First-principles data

HSE run on Cs2CaMn2Te4 [C2/m], +1.6% biaxial strain in the (010) plane finished: calculated smallest direct gap = 2.842 eV, largest spin moment on one atom = 4.441 μB
HSE06+D3(BJ) run on As4SO7 [P-1] finished: calculated smallest direct gap = 4.384 eV
EV93 run on Y3Ta2N5O2 [I4/mmm], on the lattice of La3Ta2N5O2 finished: calculated smallest direct gap = 0.793 eV
r²SCAN run on MgInCl5 [Immm] finished: calculated smallest direct gap = 2.636 eV
HSE run on Mn4Si7 [P-4c2] finished: calculated smallest direct gap = 1.512 eV; vs measured: Mn4Si7 (P-4c2): smallest direct gap = 0.9 eV (film, optical absorption)
r2SCAN0 run on RbCdCl2Br [P4/mmm] finished: calculated smallest direct gap = 4.473 eV
LDA run on CaCd2P2 [P-3m1] finished: calculated smallest direct gap = 0.768 eV; vs measured: band gap = 1.58 eV (powder, photoluminescence)
HSEsol run on kesterite-type Cu2ZnSnSe4, +4.5% shear strain between [100] and [001] finished: calculated smallest direct gap = 0.604 eV; vs measured: unstrained Cu2ZnSnSe4 (I-4): band gap = 1.0 eV
HSE run on Zn3SeTe2 [C222], -0.75% biaxial strain in the (001) plane finished: calculated smallest direct gap = 1.375 eV, hole mass (harmonic mean over directions) = 0.327 m_e, energy relative to the unstrained cell = 0.938 meV/atom, mean in-plane stress, positive in tension = -0.729 GPa
DSH run on C16H4F10N4 [P-1] (remark: doubtful: the step to a band edge, which was taken from another method's bands, may not hold here) finished: calculated smallest direct gap = 5.090 eV
RS-DDH run on Rb2K2ZnP2 [R-3m], +2.4% uniaxial strain along [1-100] finished: calculated smallest direct gap = 2.018 eV
LDA run on MgZnSe2 [R3m], +2.4% biaxial strain in the (10-10) plane, other dimensions held finished: calculated smallest direct gap = 1.323 eV
LAK run on Li3SbO4 [I4/mmm] finished: calculated smallest direct gap = 3.281 eV
M06-2X run on MgPb2S2Se [I4mm] finished: calculated smallest direct gap = 3.800 eV
r2SCANh run on Ga6AsP5 [C222] finished: calculated smallest direct gap = 2.269 eV
HSE run on RbYbSe2 [R-3m], +1% biaxial strain in the (0001) plane (remark: 4f levels left out) finished: calculated smallest direct gap = 3.669 eV, energy relative to the unstrained cell = 1.590 meV/atom